## Ca3SnH2 (Cmcm)
r2SCAN+rVV10 results
V/N: 21.7 Å^3/atom
measured: volume 21.93 Å³/atom (296 K, diffraction)

## Cr2TeSeI (Pnma)
r2SCAN results
V/N: 30.3 Å^3/atom

## Ti4SiC3 (P63/mmc)
PBE results
V/N: 11.6 Å^3/atom

## orthorhombic AgTaO3 (Cmcm)
HSE06 results
net spin moment: 0.00 μ_B/atom

## BePO2F3 (I212121, orthorhombic)
PBE results
E_form: -2.70 eV/atom

## La2MnGaO6 (P21/c, monoclinic)
r2SCAN+U+rVV10 results
remark: the magnetic order is undecided
net spin moment: 0.00 μ_B/atom

## Cr2FeCoAs2 (I-42d)
r2SCAN results
net spin moment: 0.51 μ_B/atom

## K2NiPdF6 (P4/mmm, tetragonal)
r2SCAN linear response, Monte Carlo results
antiferromagnetic ordering temperature T_N from linear-response exchange parameters: 589 K